| Crystal | Space group | Case | Theory | Remark | Theoretical band gap [eV] | expt. |
|---|---|---|---|---|---|---|
| Na6SbBi | P-6m2 | +1% uniaxial strain along [1-100], other dimensions held | r2SCAN | - | 0.54 | - |
| PdSe2 (palladium diselenide) | Pa-3 | uniaxial [111] strain of -2% | PBEsol | - | 0.00 | unstrained PdSe2 (Pbca): band gap 0.4 eV (thermal gap) |
| 2H-copper indium oxide | - | - | LDA | - | 0.36 | - |
| Ag2Ni3Sn2 | Cm | -4.5% biaxial strain in the (010) plane, other dimensions held | LAK | - | 0.00 | - |
| cubic CsO4Cl | - | - | revPBE | - | 5.25 | - |
| Ru3Re | P6_3/mmc | +2.25% (10-10) biaxial strain, out-of-plane dimension fixed | PBEsol | - | 0.00 | - |
| SbGaAl2N4 | Pm | - | PBE | - | 0.00 | - |
| Zn5Mg3O8 | Pm | uniaxial [001] strain of +2% | HSE06@PBE | - | 3.40 | - |
| NbLaSr2O6 | Pmm2 | +1.5% (001) biaxial strain | PBE0@PBE | - | 4.74 | - |
| ZnHg2Te3 | C2 | +1% (100) biaxial strain | PBE0@PBE | - | 1.46 | - |
| GeSiN2O | Cm | -1.5% biaxial strain in the (001) plane | PBEsol | - | 3.70 | - |
| PbCdSe2 | Pmn21 | - | PBE | - | 0.95 | - |
| delafossite silver indium oxide | - | -1% (0001) biaxial strain | LAK | - | 1.00 | unstrained AgInO2 (α, delafossite, R-3m): band gap 1.92 eV |
| GeSi3O8 | C2 | - | HSE06@PBE | - | 6.73 | - |
| 3R-MoSSe | R3m | pressure: 2 GPa | GFN1-xTB (tight binding) | doubtful: it relaxed to a cell whose proportions differ from the given one's by over 8% | 1.12 | MoSSe (P3m1): band gap 1.96 eV (film, 1 layer, 13 K, scanning tunnelling spectroscopy) |
| AgInSe2 (AISe) | I-42d | cell parameters taken from AgGaSe2 | r2SCAN | - | 0.51 | unstrained AgInSe2 (I-42d): band gap 1.18 eV |